Compound & Space group & System & Theory & Remark & Result & observed \\
\hline
Cs2LiRhF6 & P-3m1 & - & DFT-PBEsol & - & lattice constant a 6.162 Å; lattice constant c 5.137 Å; density 4.814 g/cm³; mean distance to the nearest neighbour 2.210 Å & - \\
ordered KLi$_2$Sb$_{0.5}$As$_{0.5}$ & Pmm2, no. 25 & +2.25% biaxial strain in the (001) plane & DFT-r2SCAN & - & lattice constant a 4.697 Å; lattice constant b 7.051 Å; lattice constant c 6.300 Å; density 2.408 g/cm³; mean distance to the nearest neighbour 2.814 Å; shortest distance from K to its first shell of neighbours 3.353 Å & - \\
Sb$_4$S$_3$ & R$\bar{3}$m, no. 166 & - & r2SCAN+D3(BJ) & - & lattice constant a 4.016 Å; lattice constant c 78.86 Å; density 5.275 g/cm³; mean distance to the nearest neighbour 2.758 Å & - \\
SbAsTe3 & P21/m & - & DFT-r2SCAN & - & lattice constant a 7.254 Å; lattice constant b 4.151 Å; lattice constant c 11.10 Å; density 5.859 g/cm³; mean distance to the nearest neighbour 2.850 Å & - \\
TaS2 & R-3m & - & r2SCAN+D3(BJ) & - & lattice constant a 3.363 Å; lattice constant c 18.12 Å; density 6.878 g/cm³; mean distance to the nearest neighbour 2.465 Å; shortest distance from Ta to its first shell of neighbours 2.465 Å; longest distance from Ta to its first shell of neighbours 2.465 Å & TaS2 (β, hexagonal): density = 7.05 g/cm³ \\
Pb$_2$CGe & R3m, no. 160 & -0.75% uniaxial strain along [0001] & DFT-r2SCAN & - & lattice constant a 4.099 Å; lattice constant c 20.71 Å; density 8.249 g/cm³; mean distance to the nearest neighbour 2.423 Å; shortest distance from C to its first shell of neighbours 2.290 Å; longest distance from C to its first shell of neighbours 2.454 Å & - \\
Mn$_3$Si & Fm$\bar{3}$m, no. 225 & - & DFT-PBEsol & doubtful & lattice constant a 5.566 Å; density 7.432 g/cm³; mean distance to the nearest neighbour 2.410 Å; shortest distance from Mn to its first shell of neighbours 2.410 Å; longest distance from Mn to its first shell of neighbours 2.410 Å & a = 5.722 Å (cubic DO3 (ordered Fe3Al type), powder X-ray diffraction), density = 6.71 g/cm³ (low temperature form, pycnometry) \\
Ru$_4$CoPtAl$_6$ & P4/mmm & +1% isotropic strain within the (001) plane & DFT-r2SCAN & - & lattice constant a 3.013 Å; lattice constant c 17.55 Å; density 8.547 g/cm³; mean distance to the nearest neighbour 2.561 Å; shortest distance from Pt to its first shell of neighbours 2.673 Å; longest distance from Pt to its first shell of neighbours 3.013 Å & - \\
Fe4PtNi & P6/mmm & - & DFT-PBEsol & - & lattice constant a 4.010 Å; lattice constant c 4.925 Å; density 11.55 g/cm³; mean distance to the nearest neighbour 2.364 Å; shortest distance from Pt to its first shell of neighbours 2.462 Å; longest distance from Pt to its first shell of neighbours 2.639 Å & - \\
Sn$_2$TaZrS$_8$ & P2/m, no. 10 & -1.2% biaxial strain in the (100) plane & r2SCAN+D3(BJ) & - & lattice constant a 8.775 Å; lattice constant b 3.540 Å; lattice constant c 8.622 Å; density 4.773 g/cm³; mean distance to the nearest neighbour 2.509 Å; shortest distance from Ta to its first shell of neighbours 2.455 Å & - \\
Ni$_2$CoFe$_4$ & Fmm2, no. 42 & +3% biaxial strain in the (001) plane & DFT-PBEsol & - & lattice constant a 2.924 Å; lattice constant b 4.037 Å; lattice constant c 26.71 Å; density 8.421 g/cm³; mean distance to the nearest neighbour 2.394 Å; shortest distance from Co to its first shell of neighbours 2.405 Å & - \\
Ru$_2$CuAg$_3$ & Amm2, no. 38 & - & DFT-r2SCAN & - & lattice constant a 4.670 Å; lattice constant b 2.719 Å; lattice constant c 14.66 Å; density 10.51 g/cm³; mean distance to the nearest neighbour 2.705 Å; shortest distance from Ru to its first shell of neighbours 2.675 Å & - \\
ilmenite TiCdO$_3$ & R$\bar{3}$, no. 148 & at 6 GPa & DFT-r2SCAN & - & lattice constant a 5.219 Å; lattice constant c 14.66 Å; density 6.002 g/cm³; mean distance to the nearest neighbour 1.943 Å; shortest distance from Cd to its first shell of neighbours 2.200 Å; longest distance from Cd to its first shell of neighbours 2.389 Å & TiCdO3 (ilmenite, R-3) at ambient pressure: a = 5.248, c = 14.906 Å (low-temperature form), density = 5.8 g/cm³ \\
Cu$_7$Ni$_5$ & P3m1, no. 156 & +1.2% biaxial strain in the (0001) plane & DFT-PBEsol & - & lattice constant a 2.513 Å; lattice constant c 24.32 Å; density 9.219 g/cm³; mean distance to the nearest neighbour 2.474 Å; shortest distance from Ni to its first shell of neighbours 2.433 Å; longest distance from Ni to its first shell of neighbours 2.513 Å & - \\
NiMo$_4$Ru & P3m1, no. 156 & at 2.5 GPa & DFT-r2SCAN & - & lattice constant a 2.715 Å; lattice constant c 13.66 Å; density 10.35 g/cm³; mean distance to the nearest neighbour 2.674 Å; shortest distance from Mo to its first shell of neighbours 2.627 Å; longest distance from Mo to its first shell of neighbours 2.929 Å & - \\
GdVO4 & I41/amd & +0.5% uniaxial strain along [110] & DFT-PBEsol & - & lattice constant a 7.194 Å; lattice constant c 6.298 Å; density 5.547 g/cm³; mean distance to the nearest neighbour 1.814 Å; shortest distance from O to its first shell of neighbours 1.711 Å; longest distance from O to its first shell of neighbours 1.711 Å & unstrained GdVO4 (I41/amd): a = 7.18, c = 6.33 Å (powder XRD); unstrained GdVO4 (zircon, I41/amd): density = 5.48 g/cm³ (single crystal) \\